We ran EAM (force field) on hcp Ru [P63/mmc] (-1% uniaxial strain along [1-100]) and found that its volume is 13.5 Å³ per atom. Experiment gives unstrained Ru (P63/mmc) a volume of 13.55 Å³/atom (diffraction).

We ran MACE-MPA-0+D3(BJ) (machine-learned potential) on As2B7Sb5 [R3m, no. 160] and found that its shear modulus (Hill average) is 52.86 GPa, its Young's modulus (Hill average) is 139.9 GPa, its elastic constant C11 is 203.1 GPa, its elastic constant C12 is 89.93 GPa, its elastic constant C13 is 91.77 GPa and its elastic constant C33 is 239.0 GPa.